Q: What does DFT-PBE give for an ultrathin sheet of PbSTe (on the lattice of SnSTe) (remark: doubtful)?
A: The mean nearest-neighbor separation is 2.896 Å, the separation of the outermost nuclei along the surface normal is 3.912 Å and the average distance from the Pb site to its 6 nearest neighbors is 2.993 Å.

Task: estimate the DFT-PBEsol result for TaSiC2 [R3m].
Answer: ρ 7.949 g/cc, mean nearest-neighbor separation 1.956 Å, lattice parameter a 3.190 Å, c-axis lattice parameter 16.57 Å and average distance from the Ta site to its 4 nearest neighbors 2.072 Å

Q: What does SCAN give for PbAl2HfO6 [Imm2]?
A: The average electron effective mass is 1.15 m0.

Task: estimate the MACE-MPA-0 (machine-learned potential) result for SnGe2O6 [C2].
Answer: minimum optical phonon frequency ω_min at the Γ point (imaginary modes negative) 95.67 cm-1

Task: estimate the DFT-PBE result for ScTiInC [P-6m2] (+1.8% shear strain between [0001] and [11-20]).
Answer: N(E) within ~0.2 eV of EF 0.625 states/eV per atom, elastic strain energy 0.937 meV/atom and τ 0.989 GPa

Q: What does DFT-r2SCAN give for LiAg3Ir2O6 [C2/m] (-3% uniaxial strain along [010])?
A: The N(E) within ~0.4 eV of EF is 0.380 states/eV per atom, the spin polarization around the Fermi energy is -66.52 % and the largest local magnetic moment (spin contribution) is 0.627 μB.

Q: What does PBE+D3(BJ) give for ordered InSe0.5S0.5 [P-6m2]?
A: The bulk modulus B is 28 GPa.

Q: What does DFT-PBE give for NiAs-type chromium(II) selenide (remark: not the ground state)?
A: The lattice parameter a is 3.776 Å, the c-axis lattice parameter is 6.136 Å, the ρ is 5.739 g/cc, the mean nearest-neighbor separation is 2.666 Å and the closest interatomic contact involving chromium is 2.666 Å.
In experiments on it, a = 3.699, c = 6.072 Å (B8_1) and the density is 6.1 g/cm³ (hexagonal, 298 K).

Task: estimate the AM05 result for ordered Mg0.25Zn0.75Se0.5Te0.5 [P3m1] (+2.4% biaxial strain in the (0001) plane, other dimensions held).
Answer: average electron effective mass 0.13 m0

Task: estimate the rev-vdW-DF2 result for HfSnS3Se [P3m1] (+2.4% uniaxial strain along [1-100]).
Answer: strain averaged over the two transverse directions -0.549 %

Task: estimate the GFN1-xTB (tight binding) result for ordered Si0.5Ge0.25Sn0.25 [Pmm2] (+3% uniaxial strain along [001]).
Answer: V/N 24.8 Å³ per atom

Q: What does Tersoff (force field) give for ordered Ge0.25Si0.75 [P2/m] (-1% uniaxial strain along [100])?
A: The V/N is 20.5 Å³ per atom.

Q: What does DFT (LDA) give for PbZnS2 [P3m1]?
A: The V/N is 24.5 Å³ per atom.

Q: What does PET-MAD-S 1.6 (machine-learned potential) give for Li4Au3Cu3Ge2 [Cm] (remark: without LO-TO splitting)?
A: The maximum zone-center phonon frequency (no LO-TO splitting) is 297 cm-1.

Task: estimate the SevenNet-l3i5 (machine-learned potential) result for HfNb2N3 [C2/m] (remark: without LO-TO splitting).
Answer: maximum zone-center phonon frequency (no LO-TO splitting) 598 cm-1

Q: What does DFT-PBEsol give for In3P2Sb [P3m1] (-1% biaxial strain in the (0001) plane)?
A: The lattice parameter a is 4.250 Å, the c-axis lattice parameter is 10.63 Å, the ρ is 5.273 g/cc, the mean nearest-neighbor separation is 2.576 Å, the shortest P–neighbor distance in the first coordination shell is 2.528 Å and the maximum first-shell bond length around phosphorus is 2.579 Å.

Q: What does DFT-PBE give for cubic LaAlO3 [Pm-3m] (+0.75% biaxial strain in the (001) plane)?
A: The computed direct gap Eg,dir is 3.545 eV.
Experimentally, unstrained LaAlO3 (R-3c) has a band gap of 5.6 eV (single crystal, optical measurement).

Task: estimate the WC result for Cu3Co5 [Pmm2].
Answer: N(E) within ~0.2 eV of EF 0.955 states/eV per atom, spin polarization around the Fermi energy -62.76 % and largest local magnetic moment (spin contribution) 1.680 μB

Task: estimate the WC result for Ti6BSi2 [P-62m] (+1.6% biaxial strain in the (0001) plane).
Answer: computed E_gap 0.00 eV

Q: What does mBJ give for ordered MgS0.5Se0.5 [R-3m] (+2.4% biaxial strain in the (11-20) plane) (remark: doubtful)?
A: The average electron effective mass is 0.36 m0.

Q: What does DFT-PBE give for ordered MnSe0.75Te0.25 [Pmm2] (-1.2% uniaxial strain along [100])?
A: The V/N is 20.0 Å³ per atom.

Q: What does DFT-PBEsol give for an ultrathin sheet of molybdenum diselenide (-1% biaxial strain in its plane) (remark: without LO-TO splitting)?
A: The maximum zone-center phonon frequency (no LO-TO splitting) is 358 cm-1.

Q: What does DFT-PBEsol give for ordered TiS1.5Se0.5 [P3m1] (-2.4% biaxial strain in the (0001) plane)?
A: The N(E) within ~0.2 eV of EF is 0.295 states/eV per atom.

Task: estimate the PBEsol+D3(BJ) result for Mg2PI [R3m] (remark: doubtful).
Answer: hole effective mass (harmonic mean over directions) 0.434 m0